H6 Ru1 Sr2 (space group Fm-3m, cubic), (111) slab, 13.0 Å thick by HSE → calculated smallest direct gap 3.391 eV
ordered Si0.5Ge0.5 (space group P2_1/m, monoclinic), (010) slab, 3.9 Å thick hydrogen-passivated film by HSE → calculated smallest direct gap 2.817 eV
HfZr3Se8 (space group R-3m), sheet, 2 layers by HSE06+D3 → calculated smallest direct gap 1.060 eV, hole mass (harmonic mean over directions) 0.196 m_e
Bi2 O1 S2 (space group C2/m, monoclinic) by HSE06+D3 → calculated smallest direct gap 2.204 eV; vs lab value: Bi2 O1 S2 (P4/nmm): optical gap = 0.99 eV (from a Tauc plot that assumes a direct transition, at an unstated temperature, by diffuse reflectance, on a powder)